Computed values

Compound; Symmetry; Case; Theory; Remark; Result; measured
tetragonal ordered GeS0.2Se0.4Te0.4; I4mm; -; rev-vdW-DF2; -; volume 24.4 Å³ per atom; -
tetragonal tantalum phosphide; I41md; uniaxial [001] strain of -1.2%; DFT-r2SCAN; -; calculated band gap 0.00 eV; unstrained TaP (I41md): band gap 0 eV (metallic, no gap)
cubic ScGd3O; Pm-3m; +2.4% (001) biaxial strain; DFT-HSE06; not the ground state; "density of states within about 0.2 eV of the Fermi level 0.474 states/eV per atom; spin polarisation near the Fermi level 22.14 %; largest spin moment on one atom 7.301 μB; energy relative to the unstrained cell 8.034 meV/atom; mean in-plane stress, positive in tension 2.108 GPa"; -
rhombohedral ordered In0.2Al0.8N; R-3m; biaxially strained by +1.6% in the (0001) plane, cell otherwise fixed; PET-OMat-S+D3(BJ) (machine-learned potential); -; "energy relative to the unstrained cell 9.496 meV/atom; mean in-plane stress, positive in tension 9.760 GPa"; -
rhombohedral ordered Mg0.2Hg0.8S0.2Se0.8; R3m; -; PET-OMAD-S (machine-learned potential); -; bulk modulus 50 GPa; -
trigonal ZrTl2F6; P-3m1; +1% (0001) biaxial strain; HSE06+BSE; -; "binding energy of the lowest direct exciton 0.820 eV; energy of the lowest bright exciton 5.434 eV; refractive index at 589 nm with excitons 1.915"; -
cubic IrMo3; Pm-3n; uniaxial [111] strain of -2%; DFT-HSE06; -; lowest optical phonon at the zone centre (negative if imaginary) 75.07 cm⁻¹; -
Zn2Hg4Se3S3; P1; -; DFT-PBEsol; -; "shear modulus (Hill average) 18.91 GPa; Young's modulus (Hill average) 51.34 GPa; Poisson's ratio (Hill average) 0.357; longitudinal speed of sound in a polycrystal 3.464 km/s; transverse speed of sound in a polycrystal 1.631 km/s; elastic Debye temperature 187.8 K"; -
Cd2Zn4SeS5; P1; +2% uniaxial strain along [001]; DFT-PBEsol; -; calculated band gap 1.39 eV; -
orthorhombic WVZrSi6; Fmm2; -; DFT-PBEsol; -; "density of states within about 0.2 eV of the Fermi level 0.262 states/eV per atom; shear modulus (Hill average) 131.3 GPa; Young's modulus (Hill average) 315.8 GPa; Poisson's ratio (Hill average) 0.203; longitudinal speed of sound in a polycrystal 7.362 km/s; transverse speed of sound in a polycrystal 4.495 km/s"; -
tetragonal NiMoSi2; P4/nmm; -; LDA (VWN); -; calculated band gap 0.00 eV; -
L21 SnPd2Y; -; -; SOGGA; -; "density of states within about 0.2 eV of the Fermi level 0.508 states/eV per atom; mean Fermi velocity 5.082 10⁵ m/s"; -
tetragonal ordered Ta0.5Nb1.5Se; P4mm; +1.5% (001) biaxial strain; HSE06+D3(BJ); -; "density of states within about 0.2 eV of the Fermi level 0.381 states/eV per atom; energy relative to the unstrained cell 9.391 meV/atom; mean in-plane stress, positive in tension 5.852 GPa"; -
rhombohedral ordered ZnAl0.5In1.5O4; R-3m; -; r2SCAN+D4; -; mean electron mass 0.25 electron masses; -
tetragonal PbGeTe4; I422; -; DFT-HSE06; -; "density of states within about 0.4 eV of the Fermi level 0.123 states/eV per atom; highest zone-centre vibration of the computed cell 184.2 cm⁻¹"; -
orthorhombic ordered Al0.5In0.25Ga0.25P0.25Sb0.75; Amm2; -; HISS+SOC; doubtful: the gap is so narrow that the bands may be crossed or inverted; calculated smallest direct gap 0.063 eV; -